First-principles data

At the PBEsol ΔSCF, scaled to measurement level, AlLaCaSiN4 [P21] shows an est. first 4f-to-5d transition energy of Ce(III) in absorption of 3.05 eV.
At the r²SCAN level, Na9CaZr24N36 (sodium calcium zirconium nitride) [P2/m] shows a mass density of 5.22 g/cc, an energy above the convex hull of competing phases of 36 meV/atom, a cohesive energy per atom of 6.18 eV atom⁻¹ and a DOS at EF of 0.22 per eV per atom.
According to r²SCAN, a (10-10) slab of Hf9Mo4P (hafnium molybdenum phosphide) [P63/mmc] has an E_surf of 2.0 J m-2.
According to r²SCAN, ordered WGe1.5Si0.5 [P-4m2] has a bulk modulus of 191 GPa.